HSE06 hybrid DFT gives Ba₂P (space group #225) an elastic stiffness c44 of 9.18 GPa, a ν_H of 0.303, a v_L (polycrystal) of 3.304 km/s, a shear sound speed (polycrystalline) of 1.756 km/s and a Debye characteristic temperature from elastic data of 174.4 K.

DFT (PBEsol) gives pyrite-type GeN₂ (space group #205) (+0.5% biaxial strain parallel to (001)) a strain energy per atom of 0.769 meV/atom and a mean in-plane stress σ_∥ (positive = tensile) of 2.843 GPa.

r2SCAN meta-GGA gives AuCu₄ (space group #87) a D_calc of 11.76 g cm⁻³, an average distance from each atom to its closest neighbor of 2.548 Å, a unit-cell parameter a of 5.872 Å, a unit-cell parameter c of 3.696 Å and an average Au-site bond length (12 nearest neighbors) of 2.639 Å.

MVS gives WMo₂ (space group #2) a DOS near E_F (about ±0.2 eV) of 0.509 states/eV per atom.

r2SCAN meta-GGA predicts that ZrSc5C3 (space group Cm) has an E_f of -0.66 eV atom⁻¹.

rev-vdW-DF2 predicts that SrPdSb (space group P-6m2) (+3% uniaxial strain along [1-100], other dimensions held) has a DOS near E_F (about ±0.2 eV) of 0.539 states/eV per atom, an average electron speed at the Fermi level of 5.520 10⁵ m/s and a stress along the uniaxial loading direction (positive for tension) of 3.224 GPa.

WC gives TaNbSn (space group #107) (remark: doubtful: it includes the strain energy of another functional's geometry) an E_f of -0.09 eV atom⁻¹.

Measurements on unstrained WN2 (R-3m) find a volume of 13.18 Å³/atom (diffraction). DFT (PBEsol) predicts that tungsten dinitride (WN₂) (space group #187) (-1.2% biaxial strain parallel to (101̄0)) has a V/N of 9.3 Å3/atom.

AFQMC gives ordered Sn₀.₅Si₀.₅ (space group #216) a cohesive energy (E_coh) of 3.961 eV atom⁻¹.

r2SCAN+D3(BJ) predicts that Bi₂OS₂ (space group #12) has a V/N of 23.3 Å3/atom.

PET-MAD-S 1.6 (machine-learned potential) predicts that GaAl2PAs2 (space group I-4m2) (+2% uniaxial strain along [001]) has a strain energy per atom of 2.078 meV/atom and a stress along the uniaxial loading direction (positive for tension) of 1.538 GPa.

BEEF-vdW predicts that NbAsS (space group #71) (constrained to the NbPS lattice) has a DOS near E_F (about ±0.2 eV) of 0.677 states/eV per atom.

HSE03 predicts that NiAgCu3 (space group R3m) has a DOS near E_F (about ±0.2 eV) of 0.264 states/eV per atom, a spin polarization P close to the Fermi level of -11.96 % and a largest atomic spin magnetic moment of 1.158 μ_B.

BEEF-vdW gives Mg₆La₄LiAg (space group #42) an E_f of -0.11 eV atom⁻¹.

r2SCAN meta-GGA gives Sc₂NiAl (space group #123) a V/N of 17.5 Å3/atom.

DFT (PBEsol) gives RbCdYBr5Cl (space group P1) a V/N of 36.1 Å3/atom.

r2SCAN meta-GGA predicts that Ba₂PdLi (space group #160) (remark: doubtful: differences from other cells or methods may come from unequal k-meshes, smearings or other settings; without LO-TO splitting) has a highest Γ-point phonon frequency of 317 cm⁻¹.

PET-MAD-S 1.6 (machine-learned potential) predicts that Zr₃NbN₂ (space group #38) has a G_H of 101.2 GPa, a VRH Young's modulus of 255.2 GPa, a ν_H of 0.260, a v_L (polycrystal) of 6.643 km/s, a shear sound speed (polycrystalline) of 3.781 km/s and a Debye characteristic temperature from elastic data of 502.7 K.

SevenNet-l3i5 (machine-learned potential) gives RhCuTe4 (space group P2/m) (+0.8% uniaxial strain along [100]) a V/N of 25.3 Å3/atom.

r2SCAN meta-GGA gives Cu2InGaTe4 (space group I-4) a minimum optical phonon frequency ω_min at the Γ point (imaginary modes negative) of 41.98 cm⁻¹.

HSE06+D3(BJ) gives V4I5Br3 (space group Cm) (remark: not the ground state) a largest atomic spin magnetic moment of 2.697 μ_B.

OFR2 predicts that HfTiMnPt (space group P4mm) has an E_f of -0.66 eV atom⁻¹.

vdW-DF-cx gives W₃MoS₂Se₆ (space group #25) (remark: doubtful: it includes the strain energy of another functional's geometry) an E_f of -0.69 eV atom⁻¹.

In the lab, GeTe (R3m) shows a formation enthalpy of -33.5 kJ/mol. HSE06 hybrid DFT gives GeTe (space group Pnma) (remark: doubtful: it includes the strain energy of another functional's geometry) an E_f of -0.02 eV atom⁻¹.